Calculated properties

Calculations on Sc2Ge2Se5 [P-3m1] with rev-vdW-DF2 yield a ρ of 4.954 g/cc, a nearest-neighbor distance averaged over all atoms of 2.718 Å, a cell parameter a of 3.913 Å, a c-axis length of 15.93 Å and a mean first-shell distance at the Se site of 2.772 Å.
Calculations on GaIn₃O₆ [R3] with PBE yield a ρ of 6.827 g/cc, a nearest-neighbor distance averaged over all atoms of 2.077 Å, a cell parameter a of 5.455 Å, a c-axis length of 14.45 Å and a mean distance d_avg of the 6 nearest atoms from the In site of 2.219 Å.
As measured, LaAuSn (P63mc) has a = 4.738, c = 7.863 Å (LiGaGe-type hexagonal, single crystal, 296 K, single-crystal XRD). Calculations on LaAuSn [P6₃mc] with PBEsol yield a ρ of 9.981 g/cc, a nearest-neighbor distance averaged over all atoms of 2.920 Å, a cell parameter a of 4.750 Å, a c-axis length of 7.740 Å and a mean distance d_avg of the 14 nearest atoms from the La site of 3.440 Å.
With PBEsol, we obtain for Cu3Ag3Sn2 [Pm] a ρ of 9.000 g/cc, a nearest-neighbor distance averaged over all atoms of 2.585 Å, a cell parameter a of 6.750 Å, a b of 3.019 Å, a c-axis length of 6.806 Å and a β (conventional cell) of 90.49 °.
Calculations on LaTlSSe [R3m] with PBE yield a ρ of 6.037 g/cc, a nearest-neighbor distance averaged over all atoms of 3.028 Å, a cell parameter a of 4.360 Å, a c-axis length of 22.77 Å and a mean distance d_avg of the 6 nearest atoms from the La site of 2.969 Å.
With PBE, we obtain for Al₂MnNi [P4/mmm] a ρ of 5.527 g/cc, a nearest-neighbor distance averaged over all atoms of 2.526 Å, a cell parameter a of 2.801 Å, a c-axis length of 6.417 Å and a mean distance d_avg of the 12 nearest atoms from the Ni site of 2.602 Å.
With PBE+D3(BJ), we obtain for ReSSe [P63mc] a ρ of 9.245 g/cc, a nearest-neighbor distance averaged over all atoms of 2.435 Å, a cell parameter a of 3.131 Å, a c-axis length of 12.57 Å and a mean distance d_avg of the 6 nearest atoms from the Re site of 2.470 Å.
Measurements on unstrained KO3Br (R3m) find a density of 3.27 g/cm³ (291 K). Calculations on KO3Br [R3m] (+0.8% uniaxial strain along [1-100]) with PBE yield a ρ of 2.978 g/cc, a nearest-neighbor distance averaged over all atoms of 1.930 Å, a minimum first-shell coordination distance d_min of Br of 1.691 Å, a longest center-to-vertex distance in the Br coordination polyhedron of 1.692 Å and a mean lateral strain ε_lat of -0.244 %.
With PBEsol, we obtain for PbCaH₄ [Pmn2₁] a ρ of 5.620 g/cc, a nearest-neighbor distance averaged over all atoms of 2.279 Å, a cell parameter a of 3.615 Å, a b of 5.796 Å, a c-axis length of 7.088 Å and a mean distance d_avg of the 9 nearest atoms from the Pb site of 2.500 Å.
In the lab, BP (cubic, F-43m) shows a density of 2.9 g/cm³ (298 K). With PBEsol, we obtain for wurtzite BP a ρ of 3.000 g/cc, a nearest-neighbor distance averaged over all atoms of 1.953 Å, a cell parameter a of 3.181 Å, a c-axis length of 5.277 Å and a closest interatomic contact involving boron of 1.953 Å.
With PBE, we obtain for SnH [P42/mmc] a ρ of 5.791 g/cc, a nearest-neighbor distance averaged over all atoms of 2.237 Å, a cell parameter a of 3.936 Å, a c-axis length of 4.432 Å and a mean distance d_avg of the 4 nearest atoms from the Sn site of 2.258 Å.
With PBEsol, we obtain for CaMg₄Nd [F4̄3m] (remark: not the ground state) a ρ of 2.849 g/cc, a nearest-neighbor distance averaged over all atoms of 3.242 Å, a cell parameter a of 8.691 Å and a mean distance d_avg of the 16 nearest atoms from the Nd site of 3.642 Å.
Experimentally, unstrained SiO2 (β-cristobalite, Fd-3m) has a density of 2.2 g/cm³ (high-temperature form). Calculations on β-cristobalite SiO₂ [Fd3̄m] (-1.2% axial strain in the [001] direction) with PBE yield a ρ of 1.923 g/cc, a nearest-neighbor distance averaged over all atoms of 1.615 Å, a minimum first-shell coordination distance d_min of O of 1.615 Å, a longest center-to-vertex distance in the O coordination polyhedron of 1.615 Å and a mean lateral strain ε_lat of 0.488 %.
Calculations on Hf3ZrS8 [P-4m2] with PBE yield a ρ of 5.951 g/cc, a nearest-neighbor distance averaged over all atoms of 2.535 Å, a cell parameter a of 4.384 Å, a c-axis length of 12.82 Å and a mean distance d_avg of the 4 nearest atoms from the Zr site of 2.543 Å.
Calculations on CdSn₅Se₆ [Cmm2] with rev-vdW-DF2 yield a ρ of 5.937 g/cc, a nearest-neighbor distance averaged over all atoms of 2.867 Å, a cell parameter a of 7.507 Å, a b of 22.02 Å, a c-axis length of 3.993 Å and a mean distance d_avg of the 4 nearest atoms from the Se site of 2.944 Å.
Calculations on LaBiAl2O6 [R32] with PBE yield a ρ of 7.430 g/cc, a nearest-neighbor distance averaged over all atoms of 2.028 Å, a cell parameter a of 5.414 Å, a c-axis length of 13.15 Å and a mean distance d_avg of the 3 nearest atoms from the Bi site of 2.413 Å.
Experiment gives unstrained ZnS (zincblende, F-43m) a density of 4.08 g/cm³ (theoretical (fully dense)). Calculations on zinc-blende ZnS [F-43m] (+1% biaxial strain in the (001) plane) with PBEsol yield a ρ of 4.174 g/cc, a nearest-neighbor distance averaged over all atoms of 2.327 Å, a minimum first-shell coordination distance d_min of S of 2.327 Å, a longest center-to-vertex distance in the S coordination polyhedron of 2.327 Å and a perpendicular strain ε_⊥ along the (001) normal of -1.222 %.
With r2SCAN+D3(BJ), we obtain for Sn₂SSe₃ [P6̄m2] a ρ of 5.716 g/cc, a nearest-neighbor distance averaged over all atoms of 2.730 Å, a cell parameter a of 3.726 Å, a c-axis length of 24.47 Å and a mean distance d_avg of the 6 nearest atoms from the Sn site of 2.730 Å.
With PBEsol, we obtain for ScInSi₂O₇ [C2/c] a ρ of 4.191 g/cc, a nearest-neighbor distance averaged over all atoms of 1.726 Å, a cell parameter a of 10.28 Å, a b of 8.582 Å, a c-axis length of 6.556 Å and a β (conventional cell) of 116.0 °.
Calculations on Ni₄GeSi₃ [R3] with PBE yield a ρ of 6.787 g/cc, a nearest-neighbor distance averaged over all atoms of 2.385 Å, a cell parameter a of 6.436 Å, a c-axis length of 8.015 Å and a mean distance d_avg of the 13 nearest atoms from the Ni site of 2.621 Å.
Calculations on GeCdZnO₃ [P3m1] with PBEsol yield a ρ of 5.737 g/cc, a nearest-neighbor distance averaged over all atoms of 1.996 Å, a cell parameter a of 3.437 Å, a c-axis length of 16.89 Å and a mean distance d_avg of the 4 nearest atoms from the Ge site of 2.135 Å.
With LDA, we obtain for SrTiO₂Se [Pmm2] a ρ of 4.908 g/cc, a nearest-neighbor distance averaged over all atoms of 2.158 Å, a b of 4.804 Å and a mean distance d_avg of the 2 nearest atoms from the Sr site of 2.946 Å.
With rev-vdW-DF2, we obtain for PtTeSe [P3m1] a ρ of 9.840 g/cc, a nearest-neighbor distance averaged over all atoms of 2.625 Å, a cell parameter a of 3.942 Å, a c-axis length of 5.037 Å and a mean distance d_avg of the 6 nearest atoms from the Pt site of 2.636 Å.
With PBEsol, we obtain for IrNiSi4 [R-3m] a ρ of 7.087 g/cc, a nearest-neighbor distance averaged over all atoms of 2.363 Å, a cell parameter a of 3.919 Å, a c-axis length of 19.20 Å and a mean distance d_avg of the 8 nearest atoms from the Ir site of 2.432 Å.
With rVV10, we obtain for MoNBr [P6̄m2] a ρ of 6.741 g/cc, a nearest-neighbor distance averaged over all atoms of 2.386 Å, a cell parameter a of 3.106 Å, a c-axis length of 11.19 Å and a mean distance d_avg of the 3 nearest atoms from the N site of 2.113 Å.
With PBE, we obtain for Sr₂PbSnO₆ [C2/m] a ρ of 6.775 g/cc, a nearest-neighbor distance averaged over all atoms of 2.187 Å, a cell parameter a of 10.21 Å, a b of 5.901 Å, a c-axis length of 5.951 Å and a β (conventional cell) of 125.2 °.
With PBEsol, we obtain for HfTiNbVN4 [P2/m] a ρ of 8.826 g/cc, a nearest-neighbor distance averaged over all atoms of 2.150 Å, a cell parameter a of 5.268 Å, a b of 3.053 Å, a c-axis length of 5.285 Å and a β (conventional cell) of 109.3 °.
Calculations on Ti₄S₇Te [R3m] with PBEsol yield a ρ of 3.869 g/cc, a nearest-neighbor distance averaged over all atoms of 2.411 Å, a cell parameter a of 6.990 Å, a c-axis length of 16.54 Å and a mean distance d_avg of the 6 nearest atoms from the Ti site of 2.451 Å.
With PBE, we obtain for TiSiN2O [Cc] a ρ of 2.768 g/cc, a nearest-neighbor distance averaged over all atoms of 1.719 Å, a cell parameter a of 9.607 Å, a b of 5.845 Å, a c-axis length of 5.127 Å and a β (conventional cell) of 90.07 °.
Calculations on TaW₂Mo₂C₅ [P6̄m2] (P6̄m2 ordering, 13% unlike pairs) with PBEsol yield a ρ of 12.72 g/cc, a nearest-neighbor distance averaged over all atoms of 2.186 Å, a cell parameter a of 2.919 Å and a c-axis length of 28.32 Å.
Calculations on In₇AlN₇As [Pm] with r2SCAN yield a ρ of 6.424 g/cc, a nearest-neighbor distance averaged over all atoms of 2.124 Å, a cell parameter a of 6.236 Å, a b of 3.522 Å, a c-axis length of 11.98 Å and a β (conventional cell) of 99.61 °.
With PBEsol, we obtain for RuAg₃ [Cmmm] a ρ of 11.11 g/cc, a nearest-neighbor distance averaged over all atoms of 2.725 Å, a cell parameter a of 2.827 Å, a b of 4.660 Å, a c-axis length of 9.636 Å and a mean distance d_avg of the 14 nearest atoms from the Ru site of 2.922 Å.